ZnTh2N3 (Immm, orthorhombic); PBEsol; theoretical E_gap 0.00 eV
CsCl-type AgSc; PW91; V/N 20.2 Å3/atom [expt.: volume = 19.86 Å³/atom (diffraction)]
Ruddlesden-Popper strontium orthostannate (I4/mmm, tetragonal), (100) in-plane biaxial strain of +1.2%; PBE; hole effective mass (harmonic mean over directions) 1.422 mₑ; strain-induced change in total energy 3.225 meV per atom; average in-plane stress (σxx + σyy)/2 (tensile > 0) 2.696 GPa
C15 Cu2Mg; SevenNet-l3i5 (machine-learned potential); V/N 14.5 Å3/atom [expt.: volume = 14.42 Å³/atom (diffraction)]